Crystal  Space group  Case  lab value  Functional  Remark  Result
GaSc3O6  R-3  neutral Ga vacancy, 40-atom cell  -  r²SCAN  -  avg. 1NN radial relaxation around the defect (+ outward, − inward) 0.122 angstrom; greatest distance moved by any host atom 0.138 angstrom
rhombohedral Co1 Fe1 O6 Sc2  No. 146  -  -  PET-OMat-S (machine-learned potential)  -  atomic volume 10.7 Å³ per atom
magnesium oxide  -  neutral O vacancy, 54-atom simulation cell, Mg-rich chemical potentials  -  PET-MAD-S 1.6 (machine-learned potential)  -  defect formation enthalpy ΔHf 1.92 eV
orthorhombic Cd2 Hf1 O4  No. 55  -  -  MACE-MPA-0 (machine-learned potential)  -  polycrystalline shear modulus in the Voigt-Reuss-Hill approximation 42.68 GPa; Hill Young's modulus EH 110.0 GPa; max. Γ phonon freq. (computed cell) 630.5 1/cm
monoclinic ordered Ge0.5Si0.5O2  No. 5  (100) facet, 4.2 Å slab  -  HSE06@PBE  -  calculated lowest direct bandgap 6.258 eV
tetragonal Ge1 Hf2 O8 Si1  No. 82  neutral Si-on-Hf antisite (site 2 of 2), periodic cell with 24 atoms  -  HSE06@PBE  -  calculated largest Eg near the Fermi energy 4.484 eV; calculated HOMO-LUMO gap 4.484 eV
marcasite iron ditelluride  No. 58  (001) facet, 7.8 Å slab  -  SevenNet-l3i5 (machine-learned potential)  -  E_surf 0.67 J/m2
aluminum antimonide  -  (110) facet, 4.4 Å slab  bulk AlSb (zincblende, F-43m): smallest direct gap = 2.39 eV (at zone centre, extrapolated to 0 K)  HSE  -  calculated lowest direct bandgap 2.216 eV
6R-TaS2  R3m  sheet, 1 layer  TaS2 (P63/mmc): work function = 5.6 eV  GGA-PBEsol  -  workfunction 5.07 eV
orthorhombic Co1 Ni1 Si2  No. 26  -  -  GGA-PBEsol  -  N(E) within ~0.4 eV of EF 0.350 states/eV per atom
orthorhombic indium monoselenide  No. 58  -  -  GGA-PBEsol  -  atomic volume 25.5 Å³ per atom
Hf1 Pt1 Se3 Te1  -  atomically thin sheet  -  r²SCAN  doubtful  workfunction 4.60 eV
hexagonal Pb1 Si1  No. 186  (11-20) facet, 4.4 Å slab  -  GGA-PBE  -  E_surf 0.48 J/m2
Ca4In2N  I41/amd  C substituting for N, 1 in 4  -  PET-OMAD-S (machine-learned potential)  -  substitutional energy 3.56 eV
monoclinic Hf1 S2 Se2 Sn1  No. 10  atomically thin sheet, 4-layer slab  -  PBE+D3(BJ)  -  ⟨dNN⟩ 2.600 angstrom; thickness t measured between outermost atomic centres 21.37 angstrom; average interlayer distance d 6.025 angstrom
InTe  P-6m2  sheet, 2 layers  -  GGA-PBEsol  -  E_vac − E_VBM 5.08 eV
cubic iron  No. 229  (110) facet, 13.6 Å slab  -  LDA  -  ⟨dNN⟩ 2.366 angstrom; film thickness (nucleus to nucleus) 11.59 angstrom; min. internuclear distance 2.356 angstrom
BaZnSbF  P4/nmm  In substituting for Zn, 1 in 8  -  r²SCAN  -  substitutional energy 0.29 eV
rutile VO2  P42/mnm  (100) surface, 9.1 Å film  -  PET-OMat-S (machine-learned potential)  -  E_surf 1.03 J/m2
SrBiS2F  -  neutral F vacancy in a sheet, 20-atom cell, from the pure elements  -  r²SCAN  doubtful  defect formation enthalpy ΔHf 5.41 eV
monoclinic Al2 As1 Ga2 P3  No. 8  (010) facet, 9.8 Å slab  -  HSE06@PBE  -  E_vac − E_CBM 4.20 eV
MnCoB4  Pmm2  (110) surface, 7.1 Å film  -  LDA  doubtful  workfunction 5.40 eV
monoclinic Cu3 In1 O2  No. 3  -  -  MACE-MPA-0 (machine-learned potential)  without LO-TO splitting  top zone-centre optical mode 620 1/cm
trigonal Al2 Ge2 Y1  No. 164  (11-20) facet, 8.5 Å slab  -  GGA-PBEsol  -  calculated Eg 0.00 eV
orthorhombic chromium sulfide bromide  No. 59  atomically thin sheet, 2-layer slab  -  LDA  -  maximum site-projected spin moment 3.206 μ_B
orthorhombic Ge4 Pb1 Si2 Sn1  No. 42  -  -  GGA-PBE  doubtful: it includes the strain energy of another functional's geometry  heat of formation 0.17 eV atom⁻¹
Ge1 Se3 Sn2 Te3  -  atomically thin sheet  -  HSE06+D3(BJ)  doubtful: this k-mesh is coarse for a metal  workfunction 5.27 eV
Pt2GeSi  Pmc21  -  -  PET-OMAD-S (machine-learned potential)  -  atomic volume 15.5 Å³ per atom
trigonal ordered AlP0.5As0.5  No. 156  (11-20) facet, 7.9 Å slab  -  GGA-PBE  -  ⟨dNN⟩ 2.374 angstrom; film thickness (nucleus to nucleus) 6.576 angstrom; min. internuclear distance 2.322 angstrom
monoclinic Ni1 Pd1 Si2  No. 4  (001) facet, 13.9 Å slab  -  r²SCAN  doubtful: it includes the strain energy of another functional's geometry  E_surf 0.63 J/m2
TiSi2O6  C2/c  (001) surface, 5.0 Å film  -  GGA-PBEsol  -  calculated lowest direct bandgap 0.581 eV
cubic B1 Ga3 P4  No. 215  -  -  LDA  -  mh* (harmonic average over directions) 0.320 m0